Simulation summary

Crystal, Space group, Functional, Remark, Volume [Å³/atom], expt.
1T-SnSe2, P-3m1, PBE+D3(BJ), -, 26, volume = 25.64 Å³/atom (diffraction)
In4GaAs5, Cm, DFT (r2SCAN), -, 27, -
YTlBr4, Cmmm, PET-MAD-S 1.6 (machine-learned potential), -, 40, -
NaAg3I4, P-43m, PET-OMat-S (machine-learned potential), -, 38, -
LiTi2S4, Fd-3m, DFT (r2SCAN), doubtful, 19, -
B2NAs, Cm, GFN1-xTB (tight binding), -, 9, -
Cs7RbPb2Cl12, R32, PET-MAD-S 1.6+D3(BJ) (machine-learned potential), -, 37, -
Al6As2PSb3, Pmm2, DFT-PBEsol, -, 25, -
9R-zinc(II) sulfide, -, PET-OMat-S (machine-learned potential), -, 20, "ZnS (16-layer polytype, P63mc): volume = 19.78 Å³/atom (diffraction)"
Al3As2Sb, I-4m2, MS2, -, 25, -
ZrTiNbN3, C2, PET-OMAD-S (machine-learned potential), -, 11, -
Ta2TiGe2Si4, C222, PET-MAD-S 1.6 (machine-learned potential), -, 15, -
In2GeMoS8, I-4m2, SevenNet-0 (machine-learned potential), -, 44, -
Sc2SeTe2, R-3m, optB86b-vdW, -, 27, -
LuBiV2O8, I-4, MACE-MPA-0 (machine-learned potential), -, 12, -
BaCaTi2O6, P4/mmm, SevenNet-0 (machine-learned potential), -, 12, -
BaPbHfZrO6, Pmmm, revPBE, -, 15, -
GeTiO4, P321, DFT-PBEsol, -, 19, -
GaAuS3, Cc, DFT-PBE, -, 22, -
NaLiAg8Cl10, P-1, PBE+D4, -, 21, -
mercuric telluride (HgTe), F-43m, MACE-MPA-0 (machine-learned potential), -, 37, volume = 34.01 Å³/atom (diffraction)
iron trigallide (FeGa3), P4_2/mnm, MACE-MPA-0 (machine-learned potential), -, 16, volume = 16.12 Å³/atom (diffraction)
L10 PtFe, P4/mmm, SevenNet-0 (machine-learned potential), -, 14, volume = 13.80 Å³/atom (diffraction)
KInS2, I-42d, DFT-PBEsol, -, 28, KInS2 (C2/c): volume = 27.91 Å³/atom (diffraction)